Calculated properties

Compound & Symmetry & experiment & Method & Remark & Result \\
\hline
Ti$_2$InN MAX phase & - & - & r²SCAN & - & volume per atom 14.3 Å³ per atom \\
CuZn & P4/nmm & CuZn (Pm-3m): formation enthalpy = -0.124 eV/atom & r²SCAN & - & ΔE$_f$ -0.07 eV per atom \\
Ni$_3$Ge alloyed with 5% Si occupying Ge sites & - & - & PBE & - & anti-phase boundary (APB) energy on the primary slip plane 510 mJ/m²; APB energy on the cross-slip plane 543 mJ/m²; solute-induced Δa/a₀ -0.386 % \\
10^19.7 cm⁻³ Zn-doped GaAs from growth at 900 °C and anion share 0.7 & - & - & HSE (33% exact exchange) defect energies in mass action & in holes, at the solubility limit & log10 of the doping limit in cm⁻³ 20.21 \\
Sn$_8$IF$_{31}$ & P4mm & - & optB86b-vdW & - & D$_{calc}$ 4.27 g/cc; energy above the convex hull of competing phases 38 meV per atom \\
CdI2-type magnesium iodide & - & - & r2SCAN+rVV10 & - & net magnetic moment μ 0.00 μB per atom \\
CuAuSc$_2$O$_4$ & R-3m & - & HSE & - & ΔE$_f$ -2.43 eV per atom \\
Au$_2$Al (100) surface & Fm-3m & - & r2SCAN+rVV10 & - & E$_{vac}$ − E$_F$ 4.44 eV \\